{"compound": "Tb3Fe5O12", "space_group": "Ia-3d", "method": "BEEF-vdW", "ΔH_f [eV atom⁻¹]": -2.23}
{"compound": "alpha-potassium bifluoride", "method": "BLYP", "highest Γ-point phonon frequency including LO-TO splitting [1/cm]": 1656}
{"compound": "rutile cobalt(II) fluoride", "method": "DFT-r2SCAN", "remark": "in its own antiferromagnetic order", "total magnetic moment per atom [Bohr magnetons per atom]": 0.00}
{"compound": "ZnHoCsTe3", "space_group": "No. 63", "system": "geometry from r2SCAN plus rVV10 nonlocal correlation", "method": "TASK", "remark": "4f levels left out", "computed direct band gap [eV]": 2.51, "experiment": "band gap = 2.12 eV (approximate value)"}
{"compound": "orthorhombic arsenic pentoxide", "method": "r2SCANh", "computed direct band gap [eV]": 3.61}
{"compound": "double perovskite NbAlCa2O6", "method": "HSE06+D3", "static dielectric constant": 21.5, "experiment": "static permittivity = 30 (dielectric resonator)"}
{"compound": "Rh3Th7", "space_group": "No. 186", "method": "r2SCANh", "ΔH_f [eV atom⁻¹]": -0.67, "experiment": "formation enthalpy = -757.3 kJ/mol (hexagonal, 298 K)"}
{"compound": "K3B6O10Cl", "space_group": "R3m", "system": "on the r2SCAN structure", "method": "G0W0 from r2SCAN", "computed direct band gap [eV]": 9.01}
{"compound": "PbCl2-type ThS2", "space_group": "Pnma", "method": "DFT-r2SCAN", "lattice constant a [Å]": 7.287, "b [Å]": 4.310, "c lattice constant [Å]": 8.648, "experiment": "a = 7.263, b = 4.267, c = 8.617 Å (diffraction, on the paper's own axes)"}
{"compound": "sillenite-type Bi12GeO20", "system": "geometry: r2SCAN", "method": "G0W0 from r2SCAN", "computed direct band gap [eV]": 4.17}
{"compound": "monoclinic Al13Fe4", "method": "DFT (LDA)", "total magnetic moment per atom [Bohr magnetons per atom]": 0.00}
{"compound": "wurtzite cadmium sulfide", "space_group": "No. 186", "method": "SCAN", "cell volume per atom [Å^3/atom]": 25.1, "experiment": "volume = 25.12 Å³/atom (diffraction)"}